orthorhombic Ag2S (No. 19)
functional: DFT-HSE06
volume: 19.4 Å³ per atom
lab value: Ag2S (P21/c): volume 18.95 Å³/atom (diffraction)

trigonal Nb2Mo7C6O2N2 (No. 164)
functional: DFT-r2SCAN
volume: 10.7 Å³ per atom

rhombohedral Li2Pb2TeSe2 (No. 166)
functional: r²SCAN+rVV10
volume: 26.0 Å³ per atom

Al4Zr12N9 (P-62m)
functional: DFT-r2SCAN
volume: 14.1 Å³ per atom

kyawthuite (BiSbO4) (C2/c)
functional: DFT-r2SCAN
volume: 13.1 Å³ per atom
lab value: volume 12.86 Å³/atom (293 K, diffraction)

CaHf2N3 (Immm)
functional: DFT-r2SCAN
volume: 12.3 Å³ per atom

monoclinic RbK6Li5Ba5Zn6GeF36 (No. 8)
functional: DFT-r2SCAN
volume: 13.5 Å³ per atom

tetragonal ThGaAl44Si14 (No. 83)
functional: DFT-r2SCAN
volume: 15.8 Å³ per atom

Fe2CoSn3 (Cmmm)
functional: DFT-r2SCAN
volume: 18.2 Å³ per atom

schafarzikite-type ZnSb2O4
functional: r²SCAN+rVV10
volume: 15.3 Å³ per atom
lab value: volume 15.28 Å³/atom (diffraction)

trigonal GaSCl (No. 164)
functional: optB86b-vdW
volume: 23.8 Å³ per atom

monoclinic Ni26Pt5AuSnGe30B (No. 6)
functional: DFT-r2SCAN
volume: 13.9 Å³ per atom

monoclinic La8CoNi3 (No. 6)
functional: r²SCAN+rVV10
volume: 26.2 Å³ per atom

tetragonal Pr2VO4(AsO4) (No. 119)
functional: DFT-r2SCAN
volume: 14.7 Å³ per atom

monoclinic K2NbF7 (No. 14)
functional: DFT-r2SCAN
volume: 15.6 Å³ per atom
lab value: volume 15.75 Å³/atom (diffraction)

rhombohedral La4Ir2Se (No. 166)
functional: optB86b-vdW
volume: 29.6 Å³ per atom